formula	symmetry	theory	remark	result	experiment
strontium oxide (SrO2)	I4/mmm	PBE0, of the electrons alone, at long wavelengths	-	optical anisotropy Δn 0.075; index of refraction 1.723	-
AlCa2Fe6O24TaTi6	R-3	r²SCAN+U	the magnetic order is undecided	site magnetic moment (max.) 3.41 μB; saturation magnetic polarisation Js 0.67 T; energy change from FM to the most stable non-FM ordering -0.4 meV per magnetic atom	-
intermetallic Sc2NiCu	Fm-3m	r²SCAN+rVV10	-	heat of formation -0.36 eV/atom	-
GeTe	R-3m	r²SCAN+rVV10	-	G 20 GPa; Young modulus 49 GPa	GeTe (R3m): shear modulus = 23.4 GPa (ultrasonic pulse-echo time of flight); GeTe (rhombohedral, R3m): Young's modulus = 58.5 GPa (ceramic, 300 K, derived from ultrasonic sound velocities)
ordered LiTa0.25Nb0.75O3	R3	Boltzmann equation in the hybrid HSE06	-	coherence fraction κC/κL at room temperature (HSE06, BTE) 19.36 %; κL,max/κL,min at room temperature (HSE06, BTE) 1.11; phonon thermal conductivity κph in the direction where it is lowest, from the Boltzmann equation with HSE06 at room temperature 3.16 W/(m·K); average phonon linewidth-to-frequency ratio at room temperature from the Boltzmann transport equation with HSE06 3.44 %; HSE06 lattice thermal conductivity κ_lat at room temperature, averaged over x, y and z 3.3 W/(m·K)	-
intermetallic TiFeCo2	Fm-3m	DFT (r2SCAN)	-	net magnetic moment μ 1.43 Bohr magnetons per atom	-
francium hydride (FrH)	P63/mmc	DFT (r2SCAN)	-	G 3 GPa; Young modulus 7 GPa	-
bismuth zirconium oxide (Bi2Zr2O7)	P212121	DFT (r2SCAN)	-	cell volume per atom 15.0 Å3/atom	-
lithium vanadium oxide (Li2VO2)	P-3m1	r²SCAN+U	-	site magnetic moment (max.) 2.23 μB; saturation magnetic polarisation Js 0.00 T; energy change from FM to the most stable non-FM ordering -164 meV per magnetic atom	-
Sc2O3	Pbcn	DFT (r2SCAN)	-	heat of formation -3.79 eV/atom	Sc2O3 (Mn2O3 type, Ia-3): formation enthalpy = -1908.6 kJ/mol (298 K)
ordered Zr0.5Ti0.5Ru2Sn	P4/mmm	hybrid DFT (HSE06)	-	computed Eg 0.57 eV	-
AlCuO4Si	R-3	r²SCAN+U	-	heat of formation -2.59 eV/atom	-